Simulation summary

Task: estimate the SCAN result for chromium(II) chloride (CrCl2) (Pnnm, #58).
Answer: volume per atom 22.9 A^3/atom
In the lab, it shows a volume of 22.88 Å³/atom (diffraction).

Task: estimate the BEEF-vdW result for CsCl-type LuIr.
Answer: volume per atom 19.2 A^3/atom
When it is measured, the volume is 18.50 Å³/atom (diffraction).

Task: estimate the PBE0 result for cesium mercury sulfide (Cs2Hg6S7) (P42nm, #102).
Answer: volume per atom 28.2 A^3/atom
In the lab, Cs2Hg6S7 (P42nm) shows a volume of 27.62 Å³/atom (215 K, diffraction).

Q: What does LAK give for antimony arsenide (SbAs) (R3m, #160) (remark: it relaxed far from the starting structure)?
A: The volume per atom is 34.2 A^3/atom.
Experimentally, SbAs (R-3m) has a volume of 25.35 Å³/atom (diffraction).

Task: estimate the BLYP result for chromium hexacarbonyl (CrC6O6) (Pnma, #62) (remark: it relaxed far from the starting structure).
Answer: volume per atom 52.5 A^3/atom
In the lab, it shows a volume of 15.90 Å³/atom (diffraction).

Task: estimate the PBEsol result for C54 titanium disilicide (Fddd, #70).
Answer: volume per atom 13.8 A^3/atom
In experiments on it, the volume is 14.14 Å³/atom (diffraction).

Q: What does vdW-DF-cx give for Cs2PdSe8 (I41/acd)?
A: The volume per atom is 32.1 A^3/atom.

Task: estimate the PBE result for GdCd4O(BO3)3 (Cm, #8).
Answer: volume per atom 12.4 A^3/atom
Measurements on it find a volume of 12.04 Å³/atom (293 K, diffraction).

Q: What does BEEF-vdW give for orthorhombic calcium chloride (Pnnm, #58)?
A: The volume per atom is 29.5 A^3/atom.
In experiments on CaCl2 (Pnnm), the volume is 28.09 Å³/atom (diffraction).

Task: estimate the PET-MAD (a learned potential that was trained on r2SCAN), at its own relaxed structure and not DFT's result for B1 lanthanum monoselenide.
Answer: volume per atom 28.4 A^3/atom
In experiments on LaSe (Fm-3m), the volume is 27.65 Å³/atom (diffraction).

Task: estimate the PBEsol result for cesium thulium cadmium telluride (CsTmCdTe3) (Cmcm, #63).
Answer: volume per atom 35.7 A^3/atom
Measurements on it find a volume of 36.54 Å³/atom (293 K, diffraction).

Q: What does HSE06 give for barium samarium titanium oxide (BaSm2Ti4O12) (Pm, #6)?
A: The volume per atom is 12.1 A^3/atom.

Task: estimate the PBEsol result for SrBi2O6 (P-31m).
Answer: volume per atom 16.0 A^3/atom
Experimentally, SrBi2O6 (P-31m) has a volume of 15.77 Å³/atom (diffraction).

Q: What does r2SCAN give for KPb2Cl5 (P21/c) (remark: it relaxed far from the starting structure)?
A: The volume per atom is 27.8 A^3/atom.
Measurements on it find a volume of 27.44 Å³/atom (diffraction).

Q: What does rev-vdW-DF2 give for alpha-tungsten monoboride (I41/amd, #141)?
A: The volume per atom is 10.4 A^3/atom.
As measured, it has a volume of 10.27 Å³/atom (diffraction).

Task: estimate the PET-OMat (a learned potential that was trained on PBE), at its own relaxed structure and not DFT's result for YAu3 (Pmmn).
Answer: volume per atom 20.2 A^3/atom

Task: estimate the PBE0 result for B19 TiPd.
Answer: volume per atom 15.6 A^3/atom
Experimentally, TiPd (Pm-3m) has a volume of 16.08 Å³/atom (diffraction).

Q: What does rev-vdW-DF2 give for ScCu2 intermetallic (I4/mmm, #139)?
A: The volume per atom is 14.9 A^3/atom.

Task: estimate the rev-vdW-DF2 result for titanium tin carbide MAX phase.
Answer: volume per atom 14.8 A^3/atom

Q: What does AM05 give for cesium copper iodide (Cs3Cu2I5) (Pnma, #62)?
A: The volume per atom is 44.5 A^3/atom.
In the lab, it shows a volume of 42.61 Å³/atom (diffraction).

Q: What does LDA give for dysprosium copper germanide (DyCuGe) (P63mc, #186)?
A: The volume per atom is 17.5 A^3/atom.

Task: estimate the BLYP result for Sr4V2O4(Se2O5)(SeO3)4 (Fdd2, #43) (remark: it relaxed far from the starting structure).
Answer: volume per atom 16.9 A^3/atom
Experiment gives Sr4V2O4(Se2O5)(SeO3)4 (Fdd2) a volume of 14.90 Å³/atom (296 K, diffraction).

Task: estimate the HSE06 result for CsCl-type YAg.
Answer: volume per atom 24.2 A^3/atom
In experiments on it, the volume is 23.52 Å³/atom (diffraction).

Task: estimate the revPBE result for rhombohedral SbI3 (R-3) (remark: it relaxed far from the starting structure).
Answer: volume per atom 65.7 A^3/atom
In experiments on SbI3 (R-3), the volume is 42.20 Å³/atom (diffraction).

Task: estimate the SCAN result for KBaB5O9 (P21/c, #14).
Answer: volume per atom 12.4 A^3/atom
As measured, it has a volume of 12.29 Å³/atom (296 K, diffraction).

Task: estimate the PBE0 result for copper sulfate (CuSO4) (Pnma, #62).
Answer: volume per atom 11.6 A^3/atom
When CuSO4 (Pnma) is measured, the volume is 11.30 Å³/atom (diffraction).

Q: What does optB88-vdW give for Lu5Sn3 intermetallic (P63/mcm, #193)?
A: The volume per atom is 26.1 A^3/atom.

Task: estimate the PBE0 result for Ba2YInTe5 (Cmc21).
Answer: volume per atom 36.9 A^3/atom
Experimentally, it has a volume of 35.49 Å³/atom (153 K, diffraction).

Q: What does vdW-DF2 give for erbium aluminum garnet (Er3Al5O12)?
A: The volume per atom is 11.3 A^3/atom.
In experiments on it, the volume is 10.72 Å³/atom (102 K, diffraction).

Q: What does revTPSS give for ordered Ba0.6Sr0.4TiO3 (C2/m, #12)?
A: The volume per atom is 12.5 A^3/atom.

Task: estimate the PBE result for Na2Ga2GeS6 (Fdd2, #43).
Answer: volume per atom 24.6 A^3/atom
Experimentally, it has a volume of 23.31 Å³/atom (293 K, diffraction).

Q: What does PET-OMat (a learned potential that was trained on PBE), at its own relaxed structure and not DFT's give for body-centered orthorhombic beryllium hydride?
A: The volume per atom is 7.8 A^3/atom.
When BeH2 (Ibam) is measured, the volume is 8.09 Å³/atom (diffraction).